{"compound": "Ge2Sb4SeTe7", "space_group": "Cm", "system": "sheet, 2 layers", "method": "r²SCAN+rVV10", "remark": "doubtful", "ionization potential [eV]": 5.15}
{"compound": "Bi2Se3", "space_group": "Pnma", "system": "(010) surface, 4.1 Å film", "experimental value": "bulk Bi2Se3 (tetradymite, R-3m): band gap 0.27 eV (298 K)", "method": "HSE06@PBE", "computed smallest direct gap [eV]": 1.787}
{"compound": "Co₄GeSi₃", "space_group": "Pm", "method": "DFT (LDA)", "net moment [μB per atom]": 0.00}
{"compound": "D019 NbCo₃ (0001)", "system": "4.1 Å thick layer", "method": "DFT-PBE", "mean distance to the nearest neighbour [Å]": 2.445, "distance between the film's outermost nuclei [Å]": 1.987, "shortest distance between two atoms [Å]": 2.445}
{"compound": "TaMoS₂Se₂", "space_group": "P6̄m2", "system": "neutral S vacancy, 24-atom supercell, elemental reference states", "method": "DFT (LDA)", "remark": "doubtful: it includes the strain energy of another functional's geometry", "defect formation energy [eV]": 3.93}
{"compound": "Sn₂Si₃Ge₅C₁₀", "space_group": "C2", "method": "GFN1-xTB (tight binding)", "longitudinal speed of sound in a polycrystal [km/s]": 7.626, "transverse speed of sound in a polycrystal [km/s]": 4.426, "elastic Debye temperature [K]": 635.5}
{"compound": "ThFe₄Al₈", "space_group": "C2/m", "system": "neutral Al vacancy (10-fold site), 26-atom supercell, elemental reference states", "method": "MACE-MPA-0 (machine-learned potential)", "defect formation energy [eV]": 2.12}
{"compound": "Li₃AgCl₃Br (100)", "space_group": "I4mm", "system": "7.8 Å thick layer", "method": "DFT-PBEsol", "ionization potential [eV]": 5.95}
{"compound": "niobium phosphide", "space_group": "I4₁md", "experimental value": "a = 3.335, c = 11.379 Å (non-centrosymmetric tetragonal, 300 K, powder XRD), density 6.5 g/cm³ (tetragonal, 298 K)", "method": "DFT (r2SCAN)", "lattice constant a [Å]": 3.335, "lattice constant c [Å]": 11.46, "density [g/cm³]": 6.456, "mean distance to the nearest neighbour [Å]": 2.539, "shortest distance between two atoms [Å]": 2.539}
{"compound": "NiSi", "space_group": "Pmmn", "system": "(010) surface, 6.5 Å film", "method": "PW91", "remark": "doubtful: it includes the strain energy of another functional's geometry", "surface energy [J/m²]": 1.55}
{"compound": "Cu₂TlSe₂", "space_group": "I4/mmm", "experimental value": "a = 3.857, c = 14.038 Å", "method": "DFT (r2SCAN)", "lattice constant a [Å]": 3.858, "lattice constant c [Å]": 14.30}
{"compound": "IrRhNiAl3", "space_group": "P4mm", "method": "DFT-PBE", "density of states within about 0.2 eV of the Fermi level [states/eV per atom]": 0.438, "shear modulus (Hill average) [GPa]": 79.33, "Young's modulus (Hill average) [GPa]": 209.3, "elastic constant C11 [GPa]": 285.0, "elastic constant C12 [GPa]": 131.7, "elastic constant C13 [GPa]": 171.8}
{"compound": "MgCdSe₂", "space_group": "P3m1", "method": "DFT (LDA)", "remark": "doubtful: it includes the strain energy of another functional's geometry", "energy of formation [eV per atom]": -0.83}
{"compound": "rutile ZnF2", "space_group": "P42/mnm", "system": "(001) surface, 4.7 Å film", "experimental value": "bulk ZnF2 (P42/mnm): band gap 7.0 eV", "method": "DFT (LDA)", "computed smallest direct gap [eV]": 4.440}
{"compound": "copper(I) sulfate", "space_group": "Fddd", "method": "r²SCAN+D4", "mean electron mass [electron masses]": 0.83}
{"compound": "HfZrC₂ (110)", "space_group": "P4/mmm", "system": "9.2 Å thick layer", "method": "DFT (LDA)", "surface energy [J/m²]": 2.06}
{"compound": "Pb₂SSe (112̄0)", "space_group": "R3̄m", "system": "4.2 Å thick layer", "method": "PBE+rVV10L", "electron affinity [eV]": 3.17}
{"compound": "AuAg (010)", "space_group": "Pmmn", "system": "10.1 Å thick layer", "method": "revPBE", "remark": "doubtful: it includes the strain energy of another functional's geometry", "surface energy [J/m²]": 0.62}
{"compound": "SnGe₃", "space_group": "P4̄m2", "method": "PET-MAD-S 1.6 (machine-learned potential)", "energy of mixing from Ge and Sn in the Fd-3m structure [meV/atom]": 40.53}
{"compound": "Al₂Ge₂O₇ (001)", "space_group": "C2/c", "system": "4.6 Å thick layer", "method": "PBE0@PBE", "computed smallest direct gap [eV]": 5.883}
{"compound": "MnBi", "space_group": "P63/mmc", "experimental value": "ordered moment 3.5 μB (single crystal, for Mn, 300 K, single-crystal neutron diffraction)", "method": "DFT-PBEsol", "density of states within about 0.2 eV of the Fermi level [states/eV per atom]": 0.493, "mean Fermi velocity [10⁵ m/s]": 5.664, "spin polarisation near the Fermi level [%]": 6.13, "largest spin moment on one atom [μB]": 3.287}
{"compound": "CoAuSi₂ (100)", "space_group": "Pmn2₁", "system": "7.0 Å thick layer", "method": "DFT (r2SCAN)", "work function [eV]": 4.81}
{"compound": "CuAuTe (010)", "space_group": "Cmcm", "system": "13.3 Å thick layer", "method": "DFT-PBEsol", "mean distance to the nearest neighbour [Å]": 2.557, "distance between the film's outermost nuclei [Å]": 12.46, "shortest distance between two atoms [Å]": 2.477}
{"compound": "delafossite silver aluminate", "space_group": "R3̄m", "system": "Mg atom occupying an Al lattice site, substituted fraction x = 1/7", "experimental value": "undoped AgAlO2 (3-layer polytype, R-3m): band gap 3.2 eV (powder, diffuse reflectance)", "method": "DFT-PBE", "computed widest gap near the Fermi level [eV]": 1.577, "computed gap between filled and empty levels [eV]": 0.000}
{"compound": "ZrVP (001)", "space_group": "Pnma", "system": "11.7 Å thick layer", "method": "DFT-PBEsol", "density of states within about 0.2 eV of the Fermi level [states/eV per atom]": 0.745}
{"compound": "In", "space_group": "P63/mmc", "system": "(10-10) surface, 11.4 Å film", "experimental value": "bulk In (I4/mmm): band gap 0 eV (a metal, no gap)", "method": "PW91", "computed band gap [eV]": 0.00}
{"compound": "In₄GaP₂As₃", "space_group": "R3m", "system": "Te atom occupying a P lattice site (next to 4 In), x_Te = 25%", "method": "DFT-PBEsol", "lattice constant a [Å]": 4.242, "lattice constant c [Å]": 52.62, "mean distance from the doped site to its 4 nearest neighbours [Å]": 2.896, "change in volume per atom [%]": 5.044}
{"compound": "KSbSe2", "space_group": "P2/c", "system": "(001) surface, 12.5 Å film", "method": "rev-vdW-DF2", "electron affinity [eV]": 3.92}
{"compound": "SnPbF4", "space_group": "P4/mmm", "method": "DFT-PBEsol", "bulk modulus [GPa]": 78}
{"compound": "Nb₃Bi", "space_group": "Pm3̄n", "experimental value": "band gap 0 eV (A15, a metal, no gap)", "method": "LDA (VWN)", "computed band gap [eV]": 0.00}
{"compound": "ZrSn₃S₈", "space_group": "R3̄m", "system": "As atom occupying a S lattice site (next to 3 Sn), substituted fraction x = 1/16", "method": "DFT-PBEsol", "substitution energy [eV]": 1.73}
{"compound": "NbVC", "space_group": "P3m1", "system": "neutral B interstitial, 27-atom cell", "method": "DFT-PBEsol", "density of states within about 0.4 eV of the Fermi level [states/eV per atom]": 0.525}